DFT results

Within DFT-r2SCAN, Ba substituting for Ca (site 2 of 2) in two-layer pseudowollastonite (CaSiO3) [C2/c] (1 in 6) is found to have a lattice parameter a of 11.88 Å, a b-axis length of 7.030 Å, a lattice constant c of 10.69 Å, an average bond length at the dopant site (8 nearest neighbors) of 2.717 Å and a ΔV/V (per-atom volumes) of 5.124 %. velikite (Cu$_{2}$HgSnS$_{4}$) was studied in DFT-r2SCAN, where its lattice parameter a equals 5.589 Å and its lattice constant c equals 10.93 Å. Experimentally, it has a = 5.57 Å.